Calculations on Sr<sub>2</sub>GeS<sub>3</sub> in No. 15 with HSE06 hybrid DFT yield a mean atomic volume of 25.7 A^3/atom.
With r2SCAN meta-GGA, we obtain for antiperovskite Ti<sub>3</sub>AlN (-1.5% (111) biaxial strain) a mean atomic volume of 13.8 A^3/atom.
Calculations on PtFe<sub>6</sub>Ni<sub>7</sub> in No. 123 (pressurized to 4.5 GPa) with PET-OMat-S (machine-learned potential) yield a mean atomic volume of 11.3 A^3/atom.
Calculations on cubic Mn3Ga in Fm-3m (+2% biaxial strain in the (111) plane) with MACE-MPA-0 (machine-learned potential) yield a mean atomic volume of 12.8 A^3/atom.
With HSE06 hybrid DFT, we obtain for In<sub>2</sub>Te in No. 63 (pressurized to 1 GPa) a mean atomic volume of 30.0 A^3/atom.
With r2SCAN meta-GGA, we obtain for Mn<sub>3</sub>Fe<sub>2</sub>Co<sub>2</sub> in No. 160 (+0.5% (0001) biaxial strain) a mean atomic volume of 10.2 A^3/atom.
With GGA-PBEsol, we obtain for Ag<sub>2</sub>GeS<sub>3</sub> in No. 9 (+3% (001) biaxial strain) a mean atomic volume of 22.2 A^3/atom. Experiment gives unstrained Ag2GeS3 (Cmc21) a volume of 22.06 Å³/atom (diffraction).
With GGA-PBEsol, we obtain for Na2ScRuO6 in Fm-3m a mean atomic volume of 12.0 A^3/atom.
With SevenNet-0 (machine-learned potential), we obtain for Co<sub>6</sub>AgCu in No. 12 a mean atomic volume of 11.9 A^3/atom.
With HSE06 hybrid DFT, we obtain for Mn5Ni in P-62m a mean atomic volume of 10.1 A^3/atom.
With DFT-LDA, we obtain for CaSn<sub>2</sub>Bi<sub>2</sub> in No. 166 (-1% (10-10) biaxial strain) a mean atomic volume of 30.1 A^3/atom.
With TM, we obtain for MgLa<sub>2</sub>HfO<sub>6</sub> in No. 148 a mean atomic volume of 12.9 A^3/atom.